Computed values

crystal, symmetry, case, functional, result, experiment
C4H6N6O3, C2/c, at 4 GPa, HSE06+D3, theoretical minimum direct band gap 3.479 eV, -
C5H8S3, "C2/c, No. 15", -, HSE06+D3, theoretical minimum direct band gap 3.392 eV, -
C8H6Br4, "P-1, No. 2", P = 4 GPa, DD-RSH-CAM+SOC, theoretical minimum direct band gap 5.202 eV, -
Cd7 Se5 Te2, "R3m, No. 160", -, TASK, theoretical minimum direct band gap 1.357 eV, -
M'-YTaO4, P2/c, +3.6% shear strain between [100] and [010], HSE, theoretical minimum direct band gap 6.113 eV; strain energy Es 3.659 meV per atom; shear stress τ 2.643 GPa, unstrained YTaO4 (C2/c): band gap = 5.0 eV (transmittance)
Au1 Cs1 Se2, "P4/mbm, No. 127", -, TASK, theoretical minimum direct band gap 1.827 eV, -
Ag1 Ga2 P1 Se2, "I-4m2, No. 119", -, GGA-PBEsol, theoretical minimum direct band gap 0.217 eV, -
ordered AgAl0.5Ga0.5Te2, "I-4, No. 82", -, r²SCAN, theoretical minimum direct band gap 1.143 eV, -
Cs4Au2AsSb, Amm2, -, r²SCAN, theoretical minimum direct band gap 1.377 eV, -
C2H6Hg2O6Se2, "C2/c, No. 15", P = 6 GPa, HSE06+D3, theoretical minimum direct band gap 3.200 eV; mh* (harmonic average over directions) 1.566 mₑ, -
tetragonal Zn2TiO4, -, "+1.5% (001) biaxial strain, out-of-plane dimension fixed", HSE, theoretical minimum direct band gap 4.223 eV; strain energy Es 5.068 meV per atom; mean in-plane normal stress in the tension-positive convention 5.455 GPa, "unstrained Zn2TiO4 (cubic inverse spinel, Fd-3m): optical gap = 3.56 eV (direct Tauc plot, phase assigned within multiphase powder, diffuse reflectance Tauc plot)"
Pb2SeTe, P-3m1, -, MGGAC, theoretical minimum direct band gap 1.476 eV, "PbSe0.5Te0.5 (alloy, Fm-3m): band gap = 0.3 eV (300 K, optical gap)"
Y4Hf3Si3O18, Cm, -, LDA, theoretical minimum direct band gap 3.813 eV, -
ordered GeS0.25Se0.25Te0.5, "C2/m, No. 12", -, HSE06@PBE, theoretical minimum direct band gap 0.562 eV, -
Cs2La2TeSe3, P3m1, +3% biaxial strain in the (11-20) plane, HSE, theoretical minimum direct band gap 2.686 eV; mh* (harmonic average over directions) 0.657 mₑ; strain energy Es 12.06 meV per atom; mean in-plane normal stress in the tension-positive convention 1.675 GPa, -
vacancy-ordered double perovskite Cs2PtCl6, -, -, GGA-PBEsol, theoretical minimum direct band gap 1.957 eV, optical gap = 2.16 eV (powder)
Hg1 Li2 S1 Se3 Si1, "Cm, No. 8", -, PBE0, theoretical minimum direct band gap 3.110 eV, -
C8H8BrNO2, "P21, No. 4", -, PBEsol+D3(BJ), theoretical minimum direct band gap 2.506 eV, -
F6 K1 P1, "R-3, No. 148", shear strain of +3.6% between the [0001] and [11-20] directions, HSE, theoretical minimum direct band gap 9.736 eV; mh* (harmonic average over directions) 4.465 mₑ; strain energy Es 0.387 meV per atom; shear stress τ 0.249 GPa, -
Ag2 Cl6 Na1 Sc1, "R3, No. 146", P = 3 GPa, rSCAN, theoretical minimum direct band gap 3.263 eV, -
CHCl3, P63, at 8 GPa, HSE06+D3, theoretical minimum direct band gap 6.366 eV, -
SrPb2Te3, P-3m1, on the lattice of SrCa2Te3, HSE, theoretical minimum direct band gap 1.656 eV; median photon energy hν for optical transitions 3.439 eV, -
Na1 Nb1 O6 W1, "P-421m, No. 113", -0.5% isotropic strain within the (001) plane, GLLB-SC, theoretical minimum direct band gap 4.727 eV, -
I3 Si1, "R-3, No. 148", -, rev-vdW-DF2, theoretical minimum direct band gap 2.594 eV, -
RuO4, C2/c, +2% biaxial strain in the (001) plane, GW (G₀W₀@PBEsol), theoretical minimum direct band gap 4.929 eV, -
ordered Mg0.5Zn0.5PbS2, "I-4, No. 82", P = 4 GPa, LDA, theoretical minimum direct band gap 1.403 eV, -
ordered Cs0.5Rb0.5KPtTe2, "C2, No. 5", "+1% (010) biaxial strain, out-of-plane dimension fixed", DD-r2SCANH+SOC, theoretical minimum direct band gap 2.267 eV, -
As2 Se1 Te2, "R-3m, No. 166", -, r2SCAN+D3(BJ), theoretical minimum direct band gap 0.644 eV, -
Ca3 N2, "R-3c, No. 167", -, r2SCANh, theoretical minimum direct band gap 1.904 eV, "Ca3 N2 (α, anti-bixbyite, Ia-3): band gap = 1.55 eV"
Al2 O4 Sr1, "P21, No. 4", -0.5% isotropic strain within the (010) plane, TM, theoretical minimum direct band gap 4.259 eV, unstrained Al2 O4 Sr1 (P21): optical gap = 6.5 eV (onset of fundamental absorption in VUV spectra)
ordered CsSn0.5Ge0.5I3, "R3m, No. 160", "+2% strain along the [11-20] axis, no transverse cell relaxation", rev-vdW-DF2, theoretical minimum direct band gap 0.398 eV, "CsSn0.5Ge0.5I3 (alloy, R3m): band gap = 1.5 eV (film, optical absorption)"
C22H12O4, P-1, -, PBEsol+D3(BJ), theoretical minimum direct band gap 1.892 eV, -